Calculated properties

compound, space group, case, method, volume [Å³/atom], measured
D022 NbAl3, -, -, LDA, 15.4, -
CsGeCl3, R3m, -, PET-OMat-S (machine-learned potential), 34.1, -
β-Ge3N4, P63/m, -, PBE, 13.0, -
BiTaSe4, Cmmm, -, MACE-MPA-0 (machine-learned potential), 28.4, -
MnS, Cmc21, -, PBE, 20.7, MnS (F-43m): volume = 21.95 Å³/atom (diffraction)
ZrSiS, P4/nmm, +1.6% [100] uniaxial strain, PBE, 17.3, unstrained ZrSiS (P4/nmm): volume = 16.95 Å³/atom (diffraction)
PbVS3, Pm-3m, -, PBEsol, 19.5, -
Cs3Bi, Fm-3m, pressurized to 2 GPa, r2SCAN+SOC, 44.7, -
BaAl4, I4/mmm, pressurized to 6 GPa, optB88-vdW, 21.8, -
Ge5SiN8, R-3m, (0001) in-plane biaxial strain of +2%, PBEsol, 10.0, -
calcite-type MnCO3, -, -1% [11-20] uniaxial strain, PBEsol, 10.0, "unstrained MnCO3 (R-3c): volume = 10.29 Å³/atom (295 K, diffraction)"
TaNb3N4, Pmm2, (001) in-plane biaxial strain of -1%, PBE, 10.6, -
Zn4SeS3, P-43m, -, LDA, 19.5, -
WTeO6, P4cc, at 2.5 GPa, PBEsol, 12.9, -
Ga4SeS3, P3m1, +1.5% biaxial strain in the (0001) plane, PBEsol+D3, 22.1, -
NaCuO2, P4/mmm, -, PBE, 11.9, NaCuO2 (C2/m): volume = 11.45 Å³/atom (diffraction)
Ni8CO, P4/mmm, without spin polarization, r²SCAN, 10.2, -
Cs2CuBiCl6, Fm-3m, pressurized to 4 GPa, PET-OMAD-S (machine-learned potential), 25.3, -
SnGeSe4, Cmmm, -, MACE-MPA-0 (machine-learned potential), 26.3, -
PbSe, I4/mmm, -, rev-vdW-DF2, 29.4, "PbSe (Fm-3m): volume = 28.67 Å³/atom (298 K, diffraction)"
FeCoPtNi5, P4/mmm, -2.4% [110] uniaxial strain, PET-OMat-S (machine-learned potential), 11.4, -
HfSn3O8, I-42m, pressurized to 2.5 GPa, r²SCAN, 11.2, -
zinc-blende GaAs, -, -, PBE+D3, 23.2, volume = 22.59 Å³/atom (diffraction)
In3Al2As2Sb3, Imm2, -3% uniaxial strain along [001], PET-OMat-S (machine-learned potential), 30.8, -